First-principles data

According to PBE, the tetragonal zirconium(IV) oxide (1 0 0) surface (3.6 Å slab) has a VBM depth below vacuum of 6.11 eV. At the PBE+D3(BJ) level, a sheet of 4H-PbI2 [P63mc] (1 layer) shows a VBM depth below vacuum of 6.32 eV. At the PBE level, a two-dimensional (2D) nanosheet of Sn$_{2}$GeS$_{2}$Se$_{4}$ (remark: doubtful) shows a VBM depth below vacuum of 5.55 eV. At the PBEsol level, the TiGe$_{2}$O$_{6}$ (0 0 1) surface [C2/c, No. 15] (10.5 Å slab) (remark: doubtful: the result may have an error that comes from the set-up or the analysis) shows a VBM depth below vacuum of 7.37 eV. According to PBEsol, the CsRbO$_{2}$ (1 0 0) surface [Imm2, No. 44] (4.2 Å slab) has a VBM depth below vacuum of 1.97 eV. At the optB88-vdW level, a two-dimensional (2D) nanosheet of Ga$_{2}$SeS [P3m1, No. 156] (1L nanosheet) (remark: doubtful) shows a VBM depth below vacuum of 6.26 eV. Experiment gives TiO2 (P42/mnm) an ionisation energy of 7.36 eV (single crystal, (001) face, photoelectron spectroscopy). At the WC level, the (001) surface of TiO2 [Pnma] (4.5 Å film) shows a VBM depth below vacuum of 6.02 eV. According to LAK, a sheet of In2TeSe (remark: doubtful) has a VBM depth below vacuum of 5.94 eV. At the HSE06@PBE level, a two-dimensional (2D) nanosheet of HfSn$_{3}$Se$_{8}$ [P$\bar{3}$m1, No. 164] (1L nanosheet) shows a VBM depth below vacuum of 6.47 eV. At the PBEsol level, the (11-20) surface of Li2TaNbO6 [R-3] (5.2 Å film) shows a VBM depth below vacuum of 6.91 eV. According to HSE06@PBE, the (100) surface of Ag2IBr [P4/nmm] (6.4 Å film) has a VBM depth below vacuum of 6.10 eV. According to PBE+D4, the (100) surface of MgSiO3 [C2/m] (12.6 Å film) has a VBM depth below vacuum of 7.70 eV. According to PBEsol, a thin (110)-oriented layer of aluminium nitride (AlN) (roughly 11 Å in thickness, outermost Al sites occupied by B) has a VBM depth below vacuum of 6.49 eV. According to HSE06@PBE, a sheet of InGaSSe [P63mc] (1 layer) (remark: doubtful) has a VBM depth below vacuum of 6.31 eV. According to rev-vdW-DF2, a two-dimensional (2D) nanosheet of GeBi$_{2}$Te$_{4}$ [R$\bar{3}$m, No. 166] (1L nanosheet) has a VBM depth below vacuum of 5.37 eV. According to PBE, the (100) surface of Y2Si3N4O3 [P-421m] (3.8 Å film) has a VBM depth below vacuum of 5.04 eV.